Simulation summary

ZnGa2GeN4 [Pmm2], on the lattice of ZnGa2SnN4 | hybrid DFT (HSE06) | calculated lowest direct bandgap 1.424 eV [experiment: unstrained ZnGa2GeN4 (alloy, P63mc): band gap 3.02 eV]
GdY3O4F4 [Cm] | DFT-PBEsol | polycrystalline shear modulus in the Voigt-Reuss-Hill approximation 65.82 GPa | Young's modulus (Voigt–Reuss–Hill average) 171.0 GPa | largest normal-mode wavenumber at the simulation cell's Brillouin-zone center 558.3 cm⁻¹ | largest on-site spin moment 6.858 μB | enthalpy of mixing ΔH_mix from the R-3m end members GdOF and YOF 1.088 meV/atom | Poisson's ratio ν_H in the Hill approximation 0.299
InGa3BAs5 [R3m] | DFT (r2SCAN) | mass per unit volume 5.341 g/cm3 | mean distance to the closest neighbouring atom 2.364 Å | lattice constant a 3.954 Å | lattice parameter c 48.88 Å | avg. 1NN shell distance (As site) 2.432 Å
Ti5Ru [P4/mmm] | hybrid DFT (HSE06) | density of states within about 0.2 eV of the Fermi energy 0.890 states/eV per atom
SiGe [P-6m2], +1.2% shear strain between [0001] and [11-20] | DD-r²SCANH | calculated lowest direct bandgap 1.295 eV
RhZn2Al6 [P-62m] | HISS (remark: without LO-TO splitting) | highest optical phonon frequency at Γ 325 cm⁻¹
CdZn5S4Se2 [P3m1], +4.5% shear strain between [0001] and [11-20] | DD-PBE0 | calculated E_g 2.61 eV
AlIn3N2PAs [Pm] | DFT (r2SCAN) | mean bond length at the In site for 2-fold coordination 2.234 Å | mean bond length at the Al site for 2-fold coordination 2.030 Å